CsCl-type cesium bromide, at 4 GPa | DFT-PBEsol | electron band mass: 0.47 m₀
NaCl-type barium sulfide | revTPSS | electron band mass: 0.43 m₀
Ca2PI (R-3m, #166) | DFT-PBEsol | electron band mass: 0.43 m₀
ZnMgSSe (Pmm2, #25), +0.8% biaxial strain in the (010) plane | DFT-PBE | electron band mass: 0.18 m₀
NaCl-type magnesium selenide | revPBE+D3(BJ) | electron band mass: 0.28 m₀
ZnBeS2 (P-4m2, #115), -3.6% uniaxial strain along [100] | DFT-PBEsol | electron band mass: 0.39 m₀
zinc-blende ZnO | DFT-r2SCAN | electron band mass: 0.18 m₀ [observed: ZnO (P63mc): electron mass 0.3 m_e]
cubic rubidium selenide | DFT-PBE | electron band mass: 0.32 m₀
cubic cadmium sulfide (F-43m, #216), at 2 GPa | DFT-PBEsol | electron band mass: 0.12 m₀ [observed: CdS (phase not stated) at ambient pressure: electron mass 0.21 m_e (averaged effective mass)]
cubic boron nitride, at 4 GPa | RPBE | electron band mass: 0.39 m₀
AlIn2N3 (I-4m2, #119) | DFT-PBEsol | electron band mass: 0.08 m₀
InScN2 (P-4m2, #115) | mBJ | electron band mass: 0.35 m₀
AlGaN2 (P3m1, #156), +2% biaxial strain in the (11-20) plane | PBEsol+D3 | electron band mass: 0.22 m₀
HfSiC2 (P3m1, #156), +1% uniaxial strain along [1-100] | rSCAN | electron band mass: 0.35 m₀
wurtzite zinc sulfide, -3% uniaxial strain along [0001], other dimensions held | DFT-r2SCAN | electron band mass: 0.20 m₀ [observed: unstrained ZnS (P63mc): electron mass 0.28 m_e (experimental value quoted from Madelung's 1992 compilation)]
magnesium germanium nitride (R-3m, #166), +3% biaxial strain in the (0001) plane | DFT-PBEsol | electron band mass: 0.40 m₀
MgCN2 (R-3m), -1.2% biaxial strain in the (0001) plane | BLYP | electron band mass: 0.93 m₀
LiBGeS4 (I-4, #82) | DFT (LDA) | electron band mass: 0.75 m₀
rutile tin dioxide | DFT (LDA) | electron band mass: 0.18 m₀ [observed: electron mass 0.24 m_e (rutile)]
ScAlN2 (R3m), +0.8% uniaxial strain along [1-100] | DFT-PBEsol (remark: doubtful) | electron band mass: 1.65 m₀
zinc-blende aluminum arsenide (F-43m, #216), -3% uniaxial strain along [111] | TASK | electron band mass: 0.31 m₀ [observed: unstrained AlAs (zincblende, F-43m): electron mass 0.35 m_e (300 K)]
Al3InP4 (P-4m2, #115) | DFT-PBEsol (remark: doubtful) | electron band mass: 0.33 m₀
magnesium telluride (F-43m, #216) | DFT-PBEsol | electron band mass: 0.17 m₀
B2AlN3 (I-4m2, #119) | DFT-PBEsol | electron band mass: 0.43 m₀
ZnMgO2 (P3m1, #156), +3% uniaxial strain along [0001] | DFT-PBEsol | electron band mass: 0.24 m₀
GaAl3Sb4 (P3m1) | PW91 | electron band mass: 0.06 m₀
K3CsBr4 (Pm-3m, #221) | DFT-PBE | electron band mass: 0.40 m₀
zinc silicon nitride (R-3m, #166) | mBJ | electron band mass: 0.46 m₀
NaNCO (R3m, #160) | GLLB-SC | electron band mass: 0.67 m₀
InB3N4 (P-43m, #215) | DFT-PBE | electron band mass: 0.88 m₀
monoclinic ZrO2 (P21/c), at 12 GPa | DFT-PBEsol (remark: doubtful) | electron band mass: 0.93 m₀
AlGaSb2 (P-4m2, #115), +2.4% biaxial strain in the (001) plane | rSCAN (remark: doubtful) | electron band mass: 0.12 m₀